Simulation summary

Formula; Space group; Theory; Average volume per atom [Å^3/atom]; experiment
IrCo3; #194; OFR2; 11.4; -
AlTaO4; I41md; HSE06; 10.3; AlTaO4 (C2/m): volume 11.73 Å³/atom (diffraction)
gallium niobate; #12; r2SCAN+rVV10; 12.4; GaNbO4 (C2): volume 12.59 Å³/atom (diffraction)
MoNbSi; #69; GGA-PBEsol; 15.1; -
Sc2CS; #194; r²SCAN; 15.3; -
GaAgGeSiP4; #82; r2SCAN+rVV10; 19.9; -
Re5NiOs4; Pmma; r²SCAN; 14.0; -
ThLa3P4; #221; r²SCAN; 27.1; -
β-ZnPd; #123; r²SCAN; 13.9; volume 14.06 Å³/atom (diffraction)
PtTe2; P-3m1; rev-vdW-DF2; 25.1; volume 24.43 Å³/atom (diffraction)
BeZr2GeTe; #187; r2SCAN+rVV10; 18.7; -
SbF2; #147; vdW-DF-cx; 22.7; -
Cu2BiO4; #10; r2SCAN+U; 14.1; -
SiAsTe; Pnna; HSE06+D3; 25.9; -
rock-salt SnTe; Fm-3m; r2SCAN+rVV10; 31.7; volume 31.11 Å³/atom (diffraction)
Ag2Ba3Li2KPo2Te6; #35; r2SCAN+rVV10; 31.4; -
Zn2CdS3; #9; r²SCAN; 21.3; -
OsTh3; #63; r²SCAN; 28.2; -
SnGa3CdP5; #1; r2SCAN+rVV10; 22.0; -
Ti4NbO5; P4/mmm; r²SCAN; 11.4; -
YLa2Te3; #189; r²SCAN; 33.2; -
AlB2-type calcium disilicide; -; r²SCAN; 20.4; CaSi2 (P-3m1): volume 22.25 Å³/atom (diffraction)
VHg2O3; #2; r²SCAN; 16.6; -
Zr4MgC4O; #87; r²SCAN; 12.7; -
Hf2PbSrO6; #31; r²SCAN; 13.8; -
Zn7GaCrSn3ON11; Pmn21; MS2; 12.4; -
CrMgTe2; #164; r²SCAN; 25.0; -
(PH4)Br·3HF; R3; r2SCAN+rVV10; 11.7; -
Hf3Si2N3; #139; GGA-PBEsol; 12.6; -
SrIn2AsP; P21/m; r2SCAN+rVV10; 26.7; -
CaFeTi2O6; P42/nmc; r2SCAN+U; 10.7; -
Mg3MnO4; Pm-3m; r2SCAN+U; 9.8; -